compound & space group & system & theory & remark & result & measured \\
\hline
Bi2 S1 Te2 & No. 166 & +0.8% biaxial strain in the (0001) plane & PBE+D3(BJ) & - & length of lattice vector a 4.276 Å; c lattice constant 29.04 Å; ρ 7.640 g/cm^3; ⟨d$_{NN}$⟩ 3.014 Å; d$_{min}$(Bi–first shell) 2.996 Å; maximum first-shell Bi–neighbour separation r$_{max}$ 3.041 Å & unstrained Bi2 S1 Te2 (tetradymite, R-3m): a = 4.238, c = 29.589 Å, density 7.237 g/cm³ (natural mineral) \\
H2 Si1 Sn1 V2 & No. 25 & on the lattice of V2SnGeH2 & LDA & - & electronic DOS in a window of about ±0.2 eV centered on the Fermi energy 0.509 states/eV per atom & - \\
Ge1 S4 Sb2 & No. 160 & +0.5% uniaxial strain along [0001] & rVV10 & - & volume 24 Å^3/atom & - \\
copper antimony diselenide & No. 156 & - & GGA-PBEsol & - & length of lattice vector a 3.977 Å; c lattice constant 7.311 Å; ρ 5.692 g/cm^3; ⟨d$_{NN}$⟩ 2.469 Å & - \\
MnFe2PdNi2 & Cm & - & GGA-PBEsol & - & d$_{min}$(Pd–first shell) 2.546 Å; maximum first-shell Pd–neighbour separation r$_{max}$ 2.607 Å & - \\
Ba1 O6 Pb1 Zr2 & No. 25 & - & PBE0@PBE & - & theoretical bandgap 5.6 eV & - \\
hexagonal boron nitride & - & +2.4% biaxial strain in the (0001) plane & rev-vdW-DF2 & - & theoretical minimum vertical band gap 3.335 eV & BN (hexagonal (layered), P63/mmc): smallest direct gap 6.42 eV (film, 300 K, photocurrent excitation spectroscopy) \\
hexagonal barium chloride & - & - & PET-MAD-S 1.6+D3(BJ) (machine-learned potential) & - & E − E(Pnma) 1.43 meV/atom & - \\
LiScO2 & I41/amd & - & LDA (VWN) & - & theoretical minimum vertical band gap 3.833 eV & - \\
Al2 Nb1 Ni1 & No. 119 & - & GGA-PBE & - & length of lattice vector a 3.803 Å; c lattice constant 8.203 Å; ρ 5.754 g/cm^3; ⟨d$_{NN}$⟩ 2.689 Å & - \\
ordered Sn$_{0.125}$Si$_{0.875}$C & No. 156 & +2.4% biaxial strain in the (0001) plane & PBEsol+D3(BJ) & - & electron band mass 0.37 m_e & - \\
Pt2 S1 Se5 Sn1 & - & isolated sheet, +1% uniaxial strain in its plane, at right angles to a shortest lattice vector, other dimensions held & GGA-PBEsol & doubtful & E$_{vac}$ − E$_{CBM}$ 4.6 eV & - \\